| crystal | symmetry | system | theory | remark | result | experiment |
|---|---|---|---|---|---|---|
| SiSb₄Te₇ | P3̄m1 | - | DFT (r2SCAN) | doubtful: the gap is so narrow that the bands may be inverted | hole eff. mass (directional harmonic avg.) 0.054 m0 | - |
| Ca₂BO₃F | R3̄c | - | AM05 | - | computed band gap 4.18 eV | - |
| WRuCu | I4mm | -2% (110) biaxial strain | DFT (r2SCAN) | - | strain component in the direction normal to (110) 1.299 % | - |
| HgScAu | Cmcm | - | hybrid DFT (HSE06) | - | cell volume per atom 19.9 Å^3/atom | - |
| MnCo₅Ga₆ | Cmmm | - | optPBE-vdW | - | net magnetization 0.05 μ_B/atom | - |
| LuInCu₂Te₄ | P2/m | - | DFT (r2SCAN) | - | median of the energy distribution of optical transitions 3.182 eV | - |
| Ba₄AsS₃ | Pm3̄m | +1.2% (111) biaxial strain | DFT (r2SCAN) | - | unit-cell parameter a 6.513 Å; calculated density 4.332 g/cm3; mean nearest-neighbour (NN) spacing 3.256 Å; distance from barium to the closest atom in its first coordination shell 3.256 Å; maximum first-shell bond length around barium 3.256 Å; strain component in the direction normal to (111) -1.157 % | - |
| GeSc₂S₄ | I4̄m2 | - | optB88-vdW | - | average electron effective mass 0.48 m0 | - |
| ZnHg₂SSe₂ | P3m1 | at 1.5 GPa | DFT (r2SCAN) | - | D(E) averaged from about 0.2 eV below to about 0.2 eV above EF 0.407 states/eV per atom | - |
| K₂PuCl₆ | P3̄m1 | - | HISS | - | net magnetization 0.44 μ_B/atom | - |
| Yb₂CN₂O₂ | P3̄m1 | - | DFT (PBEsol) | - | unit-cell parameter a 3.599 Å; c-axis lattice parameter 8.032 Å; calculated density 7.708 g/cm3; mean nearest-neighbour (NN) spacing 1.763 Å | a = 3.641 Å (powder X-ray diffraction) |
| Au₂SnSb₂ | R3̄m | +1.5% (0001) biaxial strain | DFT (r2SCAN) | - | D(E) averaged from about 0.2 eV below to about 0.2 eV above EF 0.447 states/eV per atom; strain energy 2.427 meV per atom; ⟨σ∥⟩ (tension positive) 1.044 GPa | - |
| CTe₂ | Pbcn | at 2 GPa | PET-MAD-S 1.6 (machine-learned potential) | doubtful: it includes the strain energy of another functional's geometry | enthalpy relative to the P42/mnm phase -32.68 meV per atom | - |
| Au₃Sn | Fm3̄m | - | HSEsol | - | D(E) averaged from about 0.2 eV below to about 0.2 eV above EF 0.202 states/eV per atom | - |
| Ti₂Au₄Cd₃ | P3̄m1 | - | PET-MAD-S 1.6 (machine-learned potential) | - | formation energy from the elements -0.24 eV atom⁻¹ | - |
| Mn2W5 | C2/m | on the lattice of V2W5 | DFT (r2SCAN) | - | mean nearest-neighbour (NN) spacing 2.674 Å; average Mn-site bond length (8 nearest neighbors) 2.701 Å | - |
| LaCuSb₂O₇Cl | P4/mmm | at 12 GPa | DFT (r2SCAN) | - | spin polarization P close to the Fermi level -68.67 %; highest spin moment of any atom 0.686 Bohr magnetons | - |
| Hf₄CuAl | P4/mmm | - | revTPSS | - | D(E) averaged from about 0.2 eV below to about 0.2 eV above EF 0.761 states/eV per atom | - |
| Mg₂Cu₂BiSb | P4̄m2 | - | hybrid DFT (HSE06) | - | cell volume per atom 20.8 Å^3/atom | - |
| Mo8Cr | I4/mmm | +2% biaxial strain in the (001) plane, other dimensions held | DFT (r2SCAN) | doubtful | strain energy 23.67 meV per atom | - |
| NbWSi₃C₅ | P3m1 | - | SevenNet-l3i5 (machine-learned potential) | - | incompressibility 183 GPa | - |
| CaPbHgO₂Cl₂ | Cm | - | MACE-MPA-0 (machine-learned potential) | - | incompressibility 39 GPa | - |
| SrAl₂TiO₆ | R32 | - | optB88-vdW | - | average electron effective mass 1.46 m0 | - |
| Cd₂Sn₃ZnO₆ | P4mm | - | r2SCAN+rVV10 | - | hole eff. mass (directional harmonic avg.) 0.575 m0 | - |